First-principles data

Task: estimate the PBE result for InB3O6 (C2) (on the lattice of BiB3O6) (remark: without LO-TO splitting).
Answer: highest optical phonon frequency at Γ 1366 cm^-1

Task: estimate the GFN1-xTB (tight binding) result for ordered Ga0.75Al0.25As (Pmm2).
Answer: atomic volume 23.4 Å³ per atom

Q: What does PBE give for Hf5Zr2N7 (C2/m) (at 6 GPa)?
A: The average DOS within approximately ±0.4 eV of the Fermi level is 0.300 states/eV per atom.

Measurements on Sn (I41/amd) find a volume of 27.05 Å³/atom (diffraction).
Q: What does GFN1-xTB (tight binding) give for hcp Sn (P63/mmc)?
A: The atomic volume is 20.1 Å³ per atom.

As measured, unstrained LiNbO3 (R-3c) has a = 5.138, c = 13.499 Å (diffraction). As measured, unstrained LiNbO3 (R3c) has a density of 4.63 g/cm³ (single crystal).
Q: What does PBE give for paraelectric LiNbO3 (+1.5% biaxial strain in the (11-20) plane)?
A: The unit-cell parameter a is 5.272 Å, the cell length c is 14.00 Å, the ρ_calc is 4.424 g cm⁻³, the ⟨dNN⟩ is 1.996 Å, the shortest center-to-vertex distance in the Nb coordination polyhedron is 1.996 Å and the longest Nb bond length in the first coordination shell is 2.015 Å.

Q: What does LDA give for TiMoN2 (P-3m1)?
A: The atomic volume is 9.5 Å³ per atom.

Task: estimate the r2SCAN result for Pt3Cu3Al2 (R-3m).
Answer: average DOS within approximately ±0.2 eV of the Fermi level 0.297 states/eV per atom

Task: estimate the LDA result for LiVNBr (P-6m2) (at 4 GPa).
Answer: average DOS within approximately ±0.2 eV of the Fermi level 0.535 states/eV per atom, DOS spin polarization near EF -17.05 % and largest local magnetic moment (spin contribution) 0.694 Bohr magnetons